compound & space group & case & method & remark & result & observed \\
\hline
cubic ScTi3N4 & Pm-3m, No. 221 & -1% biaxial strain in the (001) plane & PET-OMAD-S (machine-learned potential) & - & strain-induced change in total energy 3.893 meV/atom; average of the two in-plane principal stresses (tension taken as positive) -6.701 GPa & - \\
rhombohedral In4AlN3As2 & R3m, No. 160 & - & revPBE & - & average volume per atom 20 Å³/atom & - \\
orthorhombic MnWCoNi & Fmmm, No. 69 & -1.5% biaxial strain in the (001) plane & PET-OMAD-S (machine-learned potential) & - & average volume per atom 11 Å³/atom & - \\
KSbO3 & Pnma & +2.4% biaxial strain in the (100) plane & PET-OMAD-S (machine-learned potential) & doubtful & average volume per atom 13 Å³/atom & unstrained KSbO3 (R-3): volume = 15.11 Å³/atom (diffraction) \\
tetragonal PbTiO3 & P4mm, No. 99 & -1% biaxial strain in the (001) plane & PBEsol & - & a-axis length 3.837 angstrom; unit cell dimension c 4.338 angstrom; ρ 7.882 g/cc; avg. NN distance rNN 1.988 angstrom; shortest bond length from Pb to its first coordination sphere 2.491 angstrom; longest center-to-vertex distance in the Pb coordination polyhedron 2.774 angstrom & unstrained PbTiO3 (P4mm): density = 7.9 g/cm³ (single crystal); unstrained PbTiO3 (tetragonal perovskite, P4mm): a = 3.904, c = 4.15 Å (298 K) \\
VHfS2Se2 & - & 2D sheet & PBEsol & - & avg. NN distance rNN 2.441 angstrom; geometric thickness (center to center of the outermost atoms) 3.091 angstrom; a-axis length 3.452 angstrom; unit-cell parameter b 5.990 angstrom; mean distance d_avg of the 6 nearest atoms from the Hf site 2.561 angstrom & - \\
GeSiO4 & P63 & - & PBEsol & - & a-axis length 5.075 angstrom; unit cell dimension c 8.907 angstrom; ρ 2.754 g/cc; avg. NN distance rNN 1.638 angstrom; shortest bond length from Ge to its first coordination sphere 1.724 angstrom; longest center-to-vertex distance in the Ge coordination polyhedron 1.740 angstrom & - \\
monoclinic HfZr2SiO8 & Cm, No. 8 & - & SevenNet-0 (machine-learned potential) & - & average volume per atom 13 Å³/atom & - \\
tetragonal BiSc2InN4 & P4/mmm, No. 123 & +2% biaxial strain in the (001) plane, other dimensions held & LDA & - & electronic density of states near the Fermi level (within about 0.2 eV) 0.117 states/eV per atom & - \\
hexagonal Laves phase TiFe2 & - & -0.8% biaxial strain in the (0001) plane & LDA & - & out-of-plane strain ε⊥ for the (0001) orientation 0.713 % & - \\
rhombohedral NiFe & R-3m, No. 166 & +1.6% biaxial strain in the (0001) plane, other dimensions held & PBE & - & computed band gap 0.0 eV & - \\
orthorhombic ordered Si0.125Ge0.875 & Pmm2, No. 25 & +1% biaxial strain in the (001) plane & MACE-MPA-0 (machine-learned potential) & - & strain-induced change in total energy 2.341 meV/atom; average of the two in-plane principal stresses (tension taken as positive) 1.594 GPa & - \\
Ti7Pt15Ni6 & P-3m1 & - & PBE & - & largest atomic spin magnetic moment 0.000 μB & - \\
cubic La2ZnTiO6 & Fm-3m, No. 225 & - & MACE-MPA-0 (machine-learned potential) & - & heat of formation -3.0 eV/atom & - \\
trigonal Ga6P5As & P3m1, No. 156 & - & GFN1-xTB (tight binding) & - & average volume per atom 23 Å³/atom & - \\
cubic PtAg3 & Pm-3m, No. 221 & - & PBEsol & - & electronic density of states near the Fermi level (within about 0.2 eV) 0.336 states/eV per atom; ⟨vF⟩ 8.436 10⁵ m/s & - \\
monoclinic ordered Ba0.5Ca0.5Mg2As2 & P2/m, No. 10 & -1.6% biaxial strain in the (001) plane & PBEsol & - & a-axis length 7.260 angstrom; unit-cell parameter b 4.334 angstrom; unit cell dimension c 7.704 angstrom; ρ 3.934 g/cc; avg. NN distance rNN 2.739 angstrom; shortest bond length from Ba to its first coordination sphere 3.198 angstrom & - \\
zinc-blende GaSb & F-43m & - & PBE & - & bulk elastic modulus 45 GPa & bulk modulus = 56 GPa (zincblende) \\
InGaS2 & R3m & - & PBE+D3 & - & computed smallest valence-to-conduction band gap at the same k-point 0.829 eV & - \\
alpha-quartz SiO2 & P3221, No. 154 & +2% uniaxial strain along [0001] & PBEsol & - & εs 5 & unstrained SiO2 (hexagonal, P3121): static permittivity = 4.5 (at 1 MHz) \\
monoclinic ordered Sn0.25Ge0.75Se0.5Te0.5 & Pm, No. 6 & - & rev-vdW-DF2 & - & average volume per atom 27 Å³/atom & - \\
tetragonal TiRuO4 & P-421m, No. 113 & +0.5% biaxial strain in the (100) plane & MACE-MPA-0 (machine-learned potential) & - & average volume per atom 11 Å³/atom & - \\
monoclinic Pb3Si4C5Ge2 & Cm, No. 8 & - & MACE-MPA-0 (machine-learned potential) & - & lowest zone-center optical phonon frequency (negative if imaginary) -27.53 cm-1 & - \\
hexagonal AuSn & P63/mmc, No. 194 & on the lattice of PtSn & SCAN & - & electronic density of states near the Fermi level (within about 0.2 eV) 0.291 states/eV per atom; ⟨vF⟩ 10.85 10⁵ m/s & - \\